trigonal TlMnSbI₆ (112̄0) surface (No. 149), film thickness 7.5 Å
functional: HISS
EA: 3.63 eV

orthorhombic Mg₂ZnSSe₂ (100) surface (No. 36), film thickness 18.5 Å
functional: GGA-PBEsol
E_vac − E_VBM: 6.06 eV

monoclinic La₄SnPTe₂ (No. 10), Sn_La[0] defect (next to 1 P, 2 Sn and 3 Te), supercell of 32 atoms
functional: r²SCAN
density of states within about 0.4 eV of the Fermi energy: 0.313 states/eV per atom

triclinic RbSb₂Se₄ (No. 2), S_Se defect (site 3 of 4), 1 out of 24
functional: vdW-DF-cx
remark: doubtful: it includes the strain energy of another functional's geometry
ΔE_sub: -0.27 eV

AmSb (R-3m), La substituting for Am, 1 in 14
functional: HSE
density of states within about 0.4 eV of the Fermi energy: 0.420 states/eV per atom
DOS spin polarization near EF: 17.51 %
net spin magnetization integrated over the cell: 6.371 μB
largest on-site spin moment: 6.440 μB

rhombohedral Al₇P₂As₃Sb₂ (No. 160), Si_P defect (site 2 of 2), 1 out of 8
functional: vdW-DF-cx
remark: doubtful: it includes the strain energy of another functional's geometry
ΔE_sub: 1.58 eV

hexagonal BaZnGe (No. 194)
functional: GGA-PBEsol
average volume per atom: 26.8 Å³ per atom
measured: volume 27.68 Å³/atom (diffraction)

Fe2Sb3 (R-3c)
functional: HSE
calculated energy gap: 0.00 eV